First-principles data

MnTi5Ta2O16 (Pmmm) by r2SCAN+U -> maximum local moment m_max 4.05 Bohr magnetons, net magnetization 0.00 T, energy of the lowest non-ferromagnetic order relative to the ferromagnetic state -7 meV per magnetic atom
Ni2CoSe4 (Fd-3m) by DFT-r2SCAN -> maximum local moment m_max 1.92 Bohr magnetons, net magnetization 0.05 T, absolute value of the spin polarization at EF 47 %
KMn4AsSe3 (I-4m2) by DFT-r2SCAN -> maximum local moment m_max 4.02 Bohr magnetons, net magnetization 0.00 T, energy of the lowest non-ferromagnetic order relative to the ferromagnetic state -429.3 meV per magnetic atom
Co2CrAl (Fm-3m) by DFT-r2SCAN -> maximum local moment m_max 1.54 Bohr magnetons, net magnetization 0.77 T, absolute value of the spin polarization at EF 97 %, energy of the lowest non-ferromagnetic order relative to the ferromagnetic state 33 meV per magnetic atom [experimental value: saturation moment per atom = 0.388 μB]
MnBe2 (P63/mmc) by DFT-PBE -> maximum local moment m_max 1.17 Bohr magnetons, net magnetization 0.00 T, absolute value of the spin polarization at EF 0.0 %, energy of the lowest non-ferromagnetic order relative to the ferromagnetic state -28 meV per magnetic atom
Ni(OH)3 (P1) by r2SCAN+U+rVV10 -> maximum local moment m_max 1.62 Bohr magnetons, net magnetization 0.25 T, energy of the lowest non-ferromagnetic order relative to the ferromagnetic state 8 meV per magnetic atom
Li2MnS2 (Ibam) by DFT-r2SCAN -> maximum local moment m_max 3.96 Bohr magnetons, net magnetization 0.00 T, energy of the lowest non-ferromagnetic order relative to the ferromagnetic state -224 meV per magnetic atom
LaMn3Ni2 (P6/mmm) by DFT-r2SCAN -> maximum local moment m_max 3.81 Bohr magnetons, net magnetization 0.44 T, absolute value of the spin polarization at EF 20 %, energy of the lowest non-ferromagnetic order relative to the ferromagnetic state -32 meV per magnetic atom
VFe2B2 (Pmmn) by DFT-r2SCAN (remark: the magnetic order is undecided) -> maximum local moment m_max 2.84 Bohr magnetons, net magnetization 1.30 T, absolute value of the spin polarization at EF 28 %, energy of the lowest non-ferromagnetic order relative to the ferromagnetic state 0.0 meV per magnetic atom
MgV4O5 (C2/m) by DFT-r2SCAN -> maximum local moment m_max 2.08 Bohr magnetons, net magnetization 0.00 T, energy of the lowest non-ferromagnetic order relative to the ferromagnetic state -393.1 meV per magnetic atom
TaMnP (Pnma) by DFT-r2SCAN -> maximum local moment m_max 2.31 Bohr magnetons, net magnetization 0.00 T, absolute value of the spin polarization at EF 0.0 %, energy of the lowest non-ferromagnetic order relative to the ferromagnetic state -114 meV per magnetic atom
MgVO3 (Cmcm) by r2SCAN+U -> maximum local moment m_max 0.72 Bohr magnetons, net magnetization 0.00 T, energy of the lowest non-ferromagnetic order relative to the ferromagnetic state 0.0 meV per magnetic atom
Eu2PH (R-3m) by DFT-r2SCAN -> maximum local moment m_max 6.74 Bohr magnetons, net magnetization 1.77 T, absolute value of the spin polarization at EF 100 %, energy of the lowest non-ferromagnetic order relative to the ferromagnetic state 27 meV per magnetic atom
Ca2FePt3 (P63/mmc) by DFT-r2SCAN -> maximum local moment m_max 3.27 Bohr magnetons, net magnetization 0.36 T, absolute value of the spin polarization at EF 42 %, energy of the lowest non-ferromagnetic order relative to the ferromagnetic state 12.3 meV per magnetic atom
TlMnRhSe3 (R3m) by DFT-r2SCAN -> maximum local moment m_max 4.13 Bohr magnetons, net magnetization 0.00 T, energy of the lowest non-ferromagnetic order relative to the ferromagnetic state -132 meV per magnetic atom
KRuWO6 (F-43m) by DFT-r2SCAN -> maximum local moment m_max 1.19 Bohr magnetons, net magnetization 0.00 T, absolute value of the spin polarization at EF 0.0 %, energy of the lowest non-ferromagnetic order relative to the ferromagnetic state -168.5 meV per magnetic atom
FeV2O5 (P1) by r2SCAN+U (remark: the magnetic order is undecided) -> maximum local moment m_max 3.82 Bohr magnetons, net magnetization 0.29 T, energy of the lowest non-ferromagnetic order relative to the ferromagnetic state -30.8 meV per magnetic atom
LiEu2ZnIn2 (P-6m2) by DFT-r2SCAN -> maximum local moment m_max 6.90 Bohr magnetons, net magnetization 0.00 T, absolute value of the spin polarization at EF 0.0 %, energy of the lowest non-ferromagnetic order relative to the ferromagnetic state -10 meV per magnetic atom
KNaMnO2 (Cccm) by DFT-r2SCAN -> maximum local moment m_max 3.77 Bohr magnetons, net magnetization 0.00 T, energy of the lowest non-ferromagnetic order relative to the ferromagnetic state -197 meV per magnetic atom
LaEuFe2O6 (Pmn21) by DFT-HSE06 -> maximum local moment m_max 5.89 Bohr magnetons, net magnetization 0.59 T, energy of the lowest non-ferromagnetic order relative to the ferromagnetic state -140 meV per magnetic atom
SrGdMnO4 (I4mm) by r2SCAN+U+rVV10 (remark: the magnetic order is undecided) -> maximum local moment m_max 6.84 Bohr magnetons, net magnetization 0.00 T, absolute value of the spin polarization at EF 0.0 %, energy of the lowest non-ferromagnetic order relative to the ferromagnetic state -1 meV per magnetic atom
cubic perovskite KUO3 by DFT-r2SCAN -> maximum local moment m_max 0.92 Bohr magnetons, net magnetization 0.00 T, energy of the lowest non-ferromagnetic order relative to the ferromagnetic state -15.1 meV per magnetic atom [experimental value: ordered moment = 0.2 μB (for U, roughly, at a low temperature, by neutron diffraction, on a powder)]
Ca4CoO5 (R-3m) by DFT-r2SCAN (remark: the magnetic order is undecided) -> maximum local moment m_max 2.59 Bohr magnetons
Mn2OS (P-4m2) by DFT-PBE -> maximum local moment m_max 3.45 Bohr magnetons, net magnetization 0.00 T, energy of the lowest non-ferromagnetic order relative to the ferromagnetic state -452 meV per magnetic atom